DFT results

* F8NbNi in #4: r2SCAN+U+rVV10 (remark: the magnetic order is undecided) highest magnetic moment on any atom 0.97 μ_B, net magnetization 0.09 T, FM stabilisation energy against the most favourable competing order 0.0 meV per magnetic atom
* Sc2SiTi in #57: DFT-r2SCAN (remark: the magnetic order is undecided) highest magnetic moment on any atom 0.82 μ_B, net magnetization 0.13 T, magnitude of the spin polarization at the Fermi level 11 %
* double perovskite CrFeLa2O6 in #14: r2SCAN+U highest magnetic moment on any atom 3.93 μ_B, net magnetization 0.00 T, FM stabilisation energy against the most favourable competing order -110 meV per magnetic atom
* As2O6Pd in #162: DFT-HSE06 highest magnetic moment on any atom 1.44 μ_B, net magnetization 0.00 T, FM stabilisation energy against the most favourable competing order -29 meV per magnetic atom; vs observed: ordered moment 1.92 μB (for Pd, 5 K, neutron powder diffraction)
* Cu12Fe17RuO40 in P-1: DFT-r2SCAN highest magnetic moment on any atom 3.75 μ_B, net magnetization 0.00 T, FM stabilisation energy against the most favourable competing order -253 meV per magnetic atom
* FeS6Sc2Ta in #12: r2SCAN+rVV10 highest magnetic moment on any atom 2.73 μ_B, net magnetization 0.00 T, FM stabilisation energy against the most favourable competing order -77 meV per magnetic atom
* FeHfMnN3 in #8: DFT-r2SCAN highest magnetic moment on any atom 3.52 μ_B, net magnetization 0.00 T, FM stabilisation energy against the most favourable competing order -445 meV per magnetic atom
* Ca2N4TiV in #99: DFT-r2SCAN highest magnetic moment on any atom 0.63 μ_B, net magnetization 0.00 T, FM stabilisation energy against the most favourable competing order -44 meV per magnetic atom
* Fe8Nb3Zr in #115: DFT-r2SCAN highest magnetic moment on any atom 2.52 μ_B, net magnetization 1.17 T, magnitude of the spin polarization at the Fermi level 26 %, FM stabilisation energy against the most favourable competing order 47.6 meV per magnetic atom
* Cd2O5Zn3 in #156: DFT-r2SCAN highest magnetic moment on any atom 0.25 μ_B, net magnetization 0.01 T, magnitude of the spin polarization at the Fermi level 62 %, FM stabilisation energy against the most favourable competing order 22 meV per magnetic atom
* Nb2SbTi3 in #40: DFT-r2SCAN (remark: the magnetic order is undecided) highest magnetic moment on any atom 0.66 μ_B, net magnetization 0.17 T, magnitude of the spin polarization at the Fermi level 23 %, FM stabilisation energy against the most favourable competing order 2 meV per magnetic atom
* MnPRb in #139: r2SCAN+rVV10 highest magnetic moment on any atom 3.72 μ_B, net magnetization 0.00 T, magnitude of the spin polarization at the Fermi level 0.00 %, FM stabilisation energy against the most favourable competing order -411.8 meV per magnetic atom; vs observed: MnPRb (P4/nmm): ordered moment 3.87 μB (powder, for Mn, 12.5 K, neutron diffraction)
* CoCuF7Sc in #2: r2SCAN+U highest magnetic moment on any atom 2.61 μ_B, net magnetization 0.00 T, FM stabilisation energy against the most favourable competing order -12 meV per magnetic atom
* BaCo2N2Sn in #1: DFT-r2SCAN (remark: the magnetic order is undecided) highest magnetic moment on any atom 2.00 μ_B, net magnetization 0.36 T, magnitude of the spin polarization at the Fermi level 10 %, FM stabilisation energy against the most favourable competing order 0.0 meV per magnetic atom
* Ag2RuCO2F6 in P-1: HSEsol (remark: the magnetic order is undecided) highest magnetic moment on any atom 1.17 μ_B, net magnetization 0.00 T
* Ti2Pb in P63/mmc: DFT-r2SCAN highest magnetic moment on any atom 1.03 μ_B, net magnetization 0.00 T, magnitude of the spin polarization at the Fermi level 0.00 %, FM stabilisation energy against the most favourable competing order -33 meV per magnetic atom